Within r2SCAN, triclinic CuPO3F (copper monofluorophosphate) (P-1) is found to have a volume per atom of 13.2 Å³/atom. In experiments on CuPO3F (P-1), the volume is 13.04 Å³/atom (120 K, diffraction).
A random alloy of ZnTe0.889Se0.111 (F-43m) was studied in r2SCAN+rVV10, where its volume per atom equals 27.4 Å³/atom.
Within r2SCAN, a random alloy of Pd0.746Al0.254 (Fm-3m) is found to have a volume per atom of 14.7 Å³/atom.
RaPb2Sb2 (R-3m) was studied in r2SCAN+rVV10, where its volume per atom equals 37.5 Å³/atom.
A random mixed crystal of Hf0.875V0.125O2 (P2_1/c) was studied in r2SCAN, where its volume per atom equals 11.3 Å³/atom.
Within r2SCAN, BeCdSi2As4 (I-4) is found to have a volume per atom of 21.4 Å³/atom.
CaAl2O4 (P21/m) was studied in r2SCAN, where its volume per atom equals 10.3 Å³/atom. When CaAl2O4 (P21/c) is measured, the volume is 12.76 Å³/atom (diffraction).
A random mixed crystal of MnPd0.75Ni0.25 (P4/mmm) was studied in r2SCAN, where its volume per atom equals 14.1 Å³/atom.